We ran DFT (PBEsol) on Fe4Ni (Fmmm) and found that its atomic volume is 10.8 Å³ per atom.
We ran rigid-ion Morse (force field) on BaCaZr2O6 (P4/mmm) and found that its atomic volume is 14.4 Å³ per atom.
We ran PET-OMat-S (machine-learned potential) on MgZnGaAl3O8 (R3m) (-1.6% biaxial strain in the (0001) plane) and found that its atomic volume is 9.8 Å³ per atom.
We ran DFT (PBEsol) on V3B4 (Immm) (+0.8% biaxial strain in the (001) plane) and found that its atomic volume is 8.5 Å³ per atom. Experimentally, unstrained V3B4 (Immm) has a volume of 8.62 Å³/atom (295 K, diffraction).
When Ba3Zr2SnO9 (P4/mmm) (at 4 GPa) is calculated with r2SCAN meta-GGA, the atomic volume is 14.3 Å³ per atom.
When Fe2Co3Pt3 (P-4m2) (+1.2% uniaxial strain along [001]) is calculated with DFT (PBE), the atomic volume is 13.2 Å³ per atom.
When K4Li2AsP (Amm2) (+3% biaxial strain in the (001) plane) is calculated with optB88-vdW, the atomic volume is 30.5 Å³ per atom.
We ran DFT-LDA on CuAu-ordered InGaSb2 and found that its atomic volume is 30.7 Å³ per atom.
When orthorhombic zinc monoantimonide (-1% uniaxial strain along [100]) is calculated with r2SCAN+rVV10, the atomic volume is 23.9 Å³ per atom. Experimentally, unstrained ZnSb (Pbca) has a volume of 24.41 Å³/atom (diffraction).
We ran DFT (PBEsol) on delafossite PdCoO2 (-1.5% uniaxial strain along [1-100]) and found that its atomic volume is 10.0 Å³ per atom.
We ran DFT (PBEsol) on cubic double perovskite ScBa2TaO6 (P4/mmm order with 100% unlike pairs) and found that its atomic volume is 13.8 Å³ per atom.
When rock-salt neodymium monosulfide (+2.4% uniaxial strain along [001]) is calculated with PBEsol+U (remark: doubtful: the cell isn't fully relaxed), the atomic volume is 23.2 Å³ per atom. As measured, unstrained NdS (Fm-3m) has a volume of 23.03 Å³/atom (diffraction).
When NiCu2Al (F-43m) is calculated with SevenNet-0 (machine-learned potential), the atomic volume is 12.0 Å³ per atom.
We ran PET-OMat-S (machine-learned potential) on HgBe3S3Se (P3m1) and found that its atomic volume is 17.6 Å³ per atom.
We ran PET-OMAD-S (machine-learned potential) on Zn3S2Se (Cc) and found that its atomic volume is 20.2 Å³ per atom.
We ran PBE+U on ErGd2Ni6Al9 (P6/mmm) and found that its atomic volume is 16.0 Å³ per atom.
When Pb3Au2O5F2 (I4/mmm) is calculated with SevenNet-l3i5 (machine-learned potential) (remark: doubtful: it relaxed to a cell whose proportions differ from the given one's by over 8%), the atomic volume is 16.3 Å³ per atom.
When Ba2ZrTiO6 (P4/mmm) (-2% uniaxial strain along [110]) is calculated with rigid-ion Morse (force field), the atomic volume is 13.7 Å³ per atom.
When Zr2Ge2PCl (P4mm) is calculated with DFT (PBE), the atomic volume is 18.4 Å³ per atom.
We ran DFT (PBE) on MgCdZn2O4 (Pm) (+1% biaxial strain in the (100) plane) and found that its atomic volume is 13.4 Å³ per atom.
When stannic fluoride (I4/mmm) (-1.6% biaxial strain in the (001) plane) is calculated with DFT-LDA, the atomic volume is 11.8 Å³ per atom. Measurements on unstrained SnF4 (I4/mmm) find a volume of 13.01 Å³/atom (diffraction).
We ran SevenNet-0+D3(BJ) (machine-learned potential) on RbAgS (I4/mmm) and found that its atomic volume is 35.2 Å³ per atom.
When MgGeO2 (P3m1) is calculated with DFT-LDA, the atomic volume is 13.6 Å³ per atom.
When rock-salt strontium monoxide (Fm-3m) is calculated with PET-OMat-S (machine-learned potential), the atomic volume is 17.6 Å³ per atom. In the lab, it shows a volume of 17.19 Å³/atom (298 K, diffraction).
When HfZr2Nb2N5 (Immm) (+1% biaxial strain in the (001) plane) is calculated with PET-OMat-S (machine-learned potential), the atomic volume is 11.7 Å³ per atom.
We ran MACE-MPA-0 (machine-learned potential) on PdNi2 (C2/c) and found that its atomic volume is 12.5 Å³ per atom.
We ran SevenNet-0 (machine-learned potential) on HfZrC2 (P4/mmm) (+0.5% uniaxial strain along [001]) and found that its atomic volume is 12.9 Å³ per atom.
We ran DFT (PBEsol) on Ru2CoNiSi8 (R-3m) and found that its atomic volume is 13.9 Å³ per atom.
When PtNiSi (F-43m) is calculated with DFT (PBEsol), the atomic volume is 14.3 Å³ per atom.
When Mg3Zn2CdO6 (Pm) (-1.6% uniaxial strain along [010]) is calculated with r2SCAN meta-GGA, the atomic volume is 12.5 Å³ per atom.
When CoZnO2 (Cm) (-3% biaxial strain in the (001) plane) is calculated with rigid-ion Morse (force field), the atomic volume is 11.5 Å³ per atom.
We ran PET-OMat-S (machine-learned potential) on In2GaSbAs2 (Imm2) and found that its atomic volume is 29.7 Å³ per atom.